DFT results

1. intermetallic NiPdIn2 in #47, Pmmm ordering: DFT (PBEsol) formation energy -0.3 eV/atom
2. Pd3Ge in Fm-3m: r2SCAN meta-GGA ρ_calc 10.96 g/cm^3, nearest-neighbor distance averaged over all atoms 2.681 Å, lattice parameter a 6.192 Å, avg. NN distance at the Ge site (8 neighbors) 2.681 Å
3. MgVN2 (magnesium vanadium nitride) in #194: MS2 magnetization M 0.2 Bohr magnetons per atom
4. AlMn2B2 MAB phase in #65: optPBE-vdW electronic density of states near the Fermi level (within about 0.2 eV) 0.532 states/eV per atom, DOS spin polarization near E_F 13.05 %, maximum site-projected spin moment 0.312 μB [experiment: ordered moment 0.71 μB (for Mn, 1.6 K, neutron powder diffraction)]
5. Mn2NbVO8 (manganese niobium vanadium oxide) in #10: MACE-MPA-0 (machine-learned potential) frequency of the lowest Γ-point optical mode (negative values denote imaginary frequencies) -261.5 1/cm
6. 2H-SnS2 in P-3m1, +1.2% shear strain between [1-100] and [11-20]: GLLB-SC (remark: doubtful) directionally averaged hole effective mass (harmonic mean) 0.625 mₑ
7. ordered Cd0.375Hg0.625O in #1: rev-vdW-DF2 computed lowest direct bandgap 0.588 eV
8. CuScOTe in P4/nmm: r2SCAN meta-GGA directionally averaged hole effective mass (harmonic mean) 0.430 mₑ
9. LiAuAl2Se4 (lithium gold aluminum selenide) in #121: DFT-LDA effective mass of electrons 0.17 mₑ
10. CrMn2Co in Fm-3m: PBEsol+SOC (remark: doubtful) electronic density of states near the Fermi level (within about 0.2 eV) 0.465 states/eV per atom, maximum site-projected spin moment 2.919 μB, highest atom-resolved orbital moment m_L in absolute value 0.066 μB
11. Hf5PbSe8 (hafnium lead selenide) in #12, +2% (100) biaxial strain, out-of-plane dimension fixed: r2SCAN+rVV10 nearest-neighbor distance averaged over all atoms 2.712 Å, shortest Se–neighbor distance in the first coordination shell 2.641 Å, longest Se bond length in the first coordination shell 3.125 Å
12. MnPtGe in P63/mmc: r2SCAN meta-GGA (remark: without LO-TO splitting) maximum zone-center phonon frequency (no LO-TO splitting) 226 1/cm